Sc3Co6In2Ga in C2/m, No. 12 by HISS+SOC -> near-Fermi-level density of states (DOS, window half-width ≈ 0.4 eV) 0.178 states/eV per atom
TiGaB in P-6m2, No. 187, +1% biaxial strain in the (0001) plane by LDA (remark: without LO-TO splitting) -> highest-frequency Γ mode without LO–TO splitting 623 cm^-1
Ga2Al2N3As in P3m1, at 5 GPa by r²SCAN (remark: without LO-TO splitting) -> highest-frequency Γ mode without LO–TO splitting 721 cm^-1
MgScZr in I4mm by PBEsol -> bulk elastic modulus 61 GPa
WAl in Fd-3m, No. 227 by SevenNet-0 (machine-learned potential) (remark: without LO-TO splitting) -> highest-frequency Γ mode without LO–TO splitting 264 cm^-1
copper gallium telluride in P-4m2, No. 115 by HSE06 -> softest optical mode frequency at q = 0 (negative if unstable) 57.27 cm^-1
Ni3In2Sb in P6/mmm by r²SCAN -> product of resistivity and electron mean free path along the c direction 7.700 10⁻¹⁶ Ω m²
wurtzite GaAs in P63mc, -1.5% biaxial strain in the (11-20) plane by MS1 -> volume 23 Å³ per atom; vs experiment: unstrained GaAs (F-43m): volume 22.59 Å³/atom (diffraction)
AgNaSn2Br6 in R3, No. 146, on the lattice of AgNaSn2Cl6 by HSE06 (remark: without LO-TO splitting) -> highest-frequency Γ mode without LO–TO splitting 174 cm^-1
Sc4PAsBi2 in P2/m, No. 10, +3.6% shear strain between [010] and [001] by r²SCAN -> average nearest-neighbor distance ⟨dNN⟩ 2.760 Å, shortest P–neighbor distance in the first coordination shell 2.689 Å, longest P–neighbour distance in the first coordination sphere 2.725 Å
Ti2VPd3Ge3 in Amm2, No. 38 by r²SCAN (remark: not the ground state; doubtful) -> resistivity ρ at 300 K 190 μΩ·cm
RbLiZnS2 in C2/c, +3% biaxial strain in the (100) plane by PET-MAD-S 1.6 (machine-learned potential) -> volume 23 Å³ per atom
Ga5NP4 in I-4 by r²SCAN -> volumetric mass density 4.463 g cm⁻³, average nearest-neighbor distance ⟨dNN⟩ 2.166 Å, a 8.298 Å, c 5.257 Å, average Ga-site bond length (first coordination sphere) 2.166 Å
BeZn2Se3 in Imm2, No. 44 by PBEsol -> formation energy -0.7 eV per atom
CuScTe2 in R3m by evGW@r2SCAN -> computed direct gap Eg,dir 1.853 eV
Bi3SbS4Te2 in Pm, No. 6 by HSE06+D3(BJ) (remark: doubtful) -> directionally averaged hole effective mass (harmonic mean) 0.455 m_e
K2NaH2F in Cm, No. 8, -1.2% biaxial strain in the (001) plane by r²SCAN -> volume 18 Å³ per atom
Li2O in Fm-3m by PBEsol -> a 4.586 Å, volumetric mass density 2.058 g cm⁻³, average nearest-neighbor distance ⟨dNN⟩ 1.986 Å, shortest Li–X distance (X any atom) 1.986 Å; vs experiment: a = 4.61 Å (300 K, neutron diffraction), density 2.013 g/cm³ (given as specific gravity)
CaZrTeO6 in P312 by PBEsol -> softest optical mode frequency at q = 0 (negative if unstable) 77.57 cm^-1, mean high-frequency relative permittivity 3.888, directionally averaged lattice thermal conductivity κL at 300 K 4.904 W/(m·K), lattice thermal conductivity perpendicular to the c axis at 300 K 5.785 W/(m·K), lattice thermal conductivity parallel to c (300 K) 3.143 W/(m·K), directionally averaged lattice thermal conductivity at 300 K without isotope scattering 4.955 W/(m·K)
Cd3Au2Zn in P4/mmm, No. 123 by v2-sregTM -> near-Fermi-level density of states (DOS, window half-width ≈ 0.2 eV) 0.287 states/eV per atom
Ti3NbC2N2 in P4mm, No. 99, on the lattice of Ti3VC2N2 by HSE06 -> near-Fermi-level density of states (DOS, window half-width ≈ 0.2 eV) 0.277 states/eV per atom
ScHgZnAl in F-43m by HSE06 -> bulk elastic modulus 81 GPa
Ti3Pt2NiGa3 in P-62m by r2SCAN-L (remark: doubtful: it includes the strain energy of another functional's geometry) -> formation energy -0.7 eV per atom
MoNiAl2 in Fm-3m, No. 225 by MACE-MPA-0 (machine-learned potential) -> formation energy -0.2 eV per atom
In2Al2AsBi3 in P-4m2, No. 115 by LDA -> formation energy 0.0 eV per atom
Mn4C5 in I4/m, No. 87 by r²SCAN -> volumetric mass density 5.599 g cm⁻³, average nearest-neighbor distance ⟨dNN⟩ 1.960 Å, a 6.419 Å, c 4.029 Å, average nearest-neighbor distance at the 6-coordinate Mn site 2.020 Å
Cs2SnHgBr6 in R-3, No. 148, +3.6% biaxial strain in the (0001) plane, other dimensions held by evGW0@r2SCAN -> computed E_gap 1.3 eV
PbZnSeTe in P3m1, No. 156, on the lattice of CdZnSeTe by BLYP -> computed E_gap 0.3 eV
V2PtS2Se4 in P3m1, No. 156 by rVV10+SOC -> magnetic moment 0.2 μB per atom
Sc4S4TeSe in Imm2 by r²SCAN (remark: doubtful) -> me* 3.11 m_e
Pt7Pd in Fm-3m, No. 225 by rMS-RPBEl -> volume 15 Å³ per atom
TiPdSi in P63mc, No. 186 by HSE06 -> volume 15 Å³ per atom